{"formula": "YCuSi", "sg": "P63/mmc", "xc": "MACE-MPA-0 (machine-learned potential)", "volume [Å3/atom]": 18.7, "expt.": "volume 18.49 Å³/atom (diffraction)"}
{"formula": "RuPdSb", "sg": "F-43m", "xc": "HSE06", "volume [Å3/atom]": 18.2}